Computed values

| crystal | space group | case | experimental value | theory | remark | result |
|---|---|---|---|---|---|---|
| Ni4GeSi | Pmn21 | - | - | PBEsol | - | lattice parameter a 3.732 Å; cell length b 5.007 Å; c lattice constant 7.092 Å |
| MnFe₂O₄ (manganese ferrite) | Fd3̄m, #227 | - | volume 10.96 Å³/atom (diffraction) | MACE-MPA-0 (machine-learned potential) | - | average volume per atom 11.8 A^3/atom |
| beta-Sn-type indium antimonide | - | (100) surface plane, 11.6 Å film | - | PBEsol+D3(BJ) | - | electronic DOS in a window of about ±0.2 eV centered on the Fermi energy 0.403 states/eV per atom |
| zinc-blende Sn₀.₅Si₀.₅ | - | B atom occupying a Sn lattice site (B_Sn), 1 in 16 | - | PBEsol | - | lattice parameter a 5.896 Å; mean distance between the dopant and its 4 nearest neighbours 2.084 Å; relative variation of the volume per atom -4.774 % |
| SnSiGe₂O₈ | P2, #3 | - | - | PBEsol | - | transverse acoustic velocity vT in polycrystalline form 4.447 km s⁻¹; θD^el 696.8 K |
| PdPtSi₂ | Pmn2₁, #31 | (100) surface plane, 7.1 Å film | - | PBE | doubtful: it includes the strain energy of another functional's geometry | surface energy γ 1.47 J/m² |
| Fe₈NiCo₃ | Pm3̄m, #221 | neutral Ni-on-Co antisite (Ni_Co), 24-atom cell | - | PBEsol | - | average displacement of first-nearest-neighbor atoms away from the defect site 0.014 Å; largest displacement magnitude among host-lattice atoms 0.014 Å |
| Si₄GeC₃ | P4̄3m, #215 | - | - | SevenNet-l3i5 (machine-learned potential) | - | GH 74.13 GPa; Hill-averaged Young's modulus 180.4 GPa; mixing energy relative to SiGe and SiC in the F4̄3m structure 353.8 meV atom⁻¹; Poisson's ratio from the Hill-averaged bulk and shear moduli 0.217; empirical-model Hv 11.19 GPa; polycrystalline P-wave velocity 7.586 km s⁻¹ |
| YCs | - | (101̄0)-cut slab, about 8 Å thick, with Na for the outermost Cs | - | PBEsol | - | electron work function 2.15 eV |
| BaSrMn2O6 | P-6m2 | - | - | PBE | not the ground state | maximum atom-resolved spin moment 2.807 μ_B |
| CrF2 | P21/c | (001) surface, 7.1 Å film | - | r2SCAN | - | total magnetic moment per atom 1.33 μB/atom |
| VS₂ (vanadium disulfide) | P3̄m1, #164 | isolated sheet, 3 layers | - | PBE+D3(BJ) | - | electronic DOS in a window of about ±0.2 eV centered on the Fermi energy 0.693 states/eV per atom |
| InGaPSb | R3m, #160 | (112̄0) surface plane, 8.5 Å film | - | PBEsol | - | electron affinity 3.96 eV |
| SnGe3O8 | Cmmm | neutral O vacancy (site 2 of 3), 24-atom cell | - | PBE | - | theoretical max. energy gap near EF 0.691 eV; theoretical highest occupied to lowest unoccupied eigenvalue gap 0.691 eV |
| rock-salt TiC | Fm-3m | (001) surface, 8.6 Å film | - | r²SCAN+rVV10 | - | electronic DOS in a window of about ±0.2 eV centered on the Fermi energy 0.142 states/eV per atom |
| NbC (niobium carbide) | F4̄3m, #216 | neutral C vacancy defect (Vac_C), 32-atom cell, C-rich | - | PBEsol | - | formation energy E_f 1.47 eV |
| Pt₄Te₃SSe₄ | - | isolated sheet | - | RPBE | doubtful: it includes the strain energy of another functional's geometry | mixing energy relative to isostructural PtSSe and PtTeSe sheets -4.311 meV atom⁻¹ |
| chalcopyrite CdGeAs2 | I-42d | (110) surface, 8.4 Å film | - | HSE06+D3(BJ) | - | ionization potential (IP) 5.38 eV |
| Sn₈ZnNi | C222, #21 | - | - | PET-OMat-S (machine-learned potential) | - | GH 15.57 GPa; Hill-averaged Young's modulus 42.03 GPa |
| Ti₂N₂O | Cc, #9 | (010) surface plane, 10.2 Å film | - | LDA | - | theoretical smallest direct gap 1.611 eV |
| GaInAsSb | R3m, #160 | (112̄0) surface plane, 4.3 Å film | - | PBE | - | theoretical bandgap energy 1.39 eV |
| Ga₂AlLi₃O₆ | C2/m, #12 | - | - | PBEsol | - | theoretical bandgap energy 1.84 eV |
| ordered Si₀.₅Ge₀.₅ | Cm, #8 | Bi atom occupying a Ge lattice site (Bi_Ge) (site 5 of 5), 1 in 15 | - | PBEsol | - | energy of substitution 1.53 eV |
| ordered In₀.₂₅Ga₀.₇₅N | P6₃mc, #186 | neutral Ga self-interstitial (Gaᵢ), 48-atom cell | - | PBE+D3(BJ) | - | net μ_spin per cell 0.926 μ_B; maximum atom-resolved spin moment 0.148 μ_B |